First-principles data

Formula & Symmetry & Case & Theory & Result & observed \\
\hline
indium gallium aluminum antimonide InGa2AlSb4 & I-42m & - & r2SCAN+SOC & computed energy gap 0.30 eV & - \\
scandium indium gallium nitride Sc2InGaN4 & R3m & under uniaxial strain of +2.4% in the [0001] direction & PET-OMAD-S (machine-learned potential) & volume 11.2 Å^3/atom & - \\
antiperovskite AlLa3C & - & - & OFR2 & volume 27.6 Å^3/atom & - \\
Ir4Ni2AlIn5 & I4/mmm & - & PBEsol & electronic density of states near the Fermi level (within about 0.4 eV) 0.344 states/eV per atom; G_H 56.13 GPa; Young's modulus (Voigt–Reuss–Hill average) 152.5 GPa; elastic stiffness c11 265.6 GPa; elastic stiffness c12 118.4 GPa; elastic stiffness c13 166.7 GPa & - \\
lutetium niobium oxide LuNbO4 & P2_1/c & - & PBEsol & ΔE_f -3.12 eV atom⁻¹ & - \\
cadmium gallium selenide CdGa2Se4 & P-42m & - & PBEsol & volume 25.3 Å^3/atom & CdGa2Se4 (I-4): volume = 25.28 Å³/atom (diffraction) \\
FrCsKLaI6 & F-43m & - & HSE06 & highest Gamma-point phonon wavenumber of the calculated cell 140.3 cm-1 & - \\
Ag4AuSn & C2 & - & WC & electronic density of states near the Fermi level (within about 0.2 eV) 0.253 states/eV per atom & - \\
rock-salt ScSe & - & (110) biaxial strain, ε = +1.5% & r2SCAN & calculated density 4.965 g/cm^3; ⟨d_NN⟩ 2.735 Å; smallest first-neighbour distance of selenium 2.735 Å; first-shell Se bond distance (max.) 2.771 Å; out-of-plane strain ε_⊥ for the (110) orientation -1.146 % & - \\
lanthanum yttrium platinum oxide La2Y2Pt2O & I4/mmm & - & PBEsol & elastic stiffness c44 20.60 GPa; ν (Hill average) 0.361; longitudinal sound velocity v_l (polycrystalline) 3.886 km/s; transverse acoustic velocity v_T in polycrystalline form 1.814 km/s; Debye temperature (elastic) 215.4 K & - \\
In2ZnGeN4 & I-42m & - & PBEsol+D3(BJ) & computed minimum direct energy gap 0.408 eV & - \\
lanthanum yttrium oxide LaYO3 & P2_1/m & keeping the LaScO3 lattice & HSE06 & computed energy gap 4.63 eV & - \\
Tl2AgAsS2 & I-4m2 & at 1 gigapascals & HSE06 & volume 26.9 Å^3/atom & - \\
strontium magnesium palladium germanide SrMgPdGe2 & I-4m2 & under +4.5% shear between [100] and [001] & PBEsol & lowest zone-center optical phonon frequency (negative if imaginary) 87.42 cm-1 & - \\
Nb2MoRu & Fm-3m & - & vdW-DF-C09 & ΔE_f -0.24 eV atom⁻¹ & - \\
WNbSi2 & P4mm & - & MS-B86bl & ΔE_f -0.29 eV atom⁻¹ & - \\
Pb2MgSSe2 & Imm2 & +1.5% uniaxial strain along [100], other dimensions held & PBEsol & lowest zone-center optical phonon frequency (negative if imaginary) 41.15 cm-1 & - \\
PbTa2O6 & P4/mmm & +2.25% uniaxial strain along [001] & r2SCAN & strain energy 6.336 meV atom⁻¹; tension-positive uniaxial stress 6.179 GPa & - \\
ordered AlAs0.4P0.6 & R3m & - & HSE06 & computed energy gap 1.96 eV & - \\
GaCuSiSe4 & I-4 & - & PBEsol+U & computed energy gap 1.71 eV & - \\
KHClI & Pm & at 8 GPa & DD-r2SCANH & computed minimum direct energy gap 5.593 eV & - \\
cesium yttrium lutetium fluoride CsYLuF7 & Amm2 & - & PBEsol & volume 17.1 Å^3/atom & - \\
CaCdGa3 intermetallic & F222 & - & PBEsol+D3(BJ) & volume 19.6 Å^3/atom & - \\
L12 AgPt3 & Pm-3m & - & LDA & mean Fermi speed 4.426 10⁵ m/s & - \\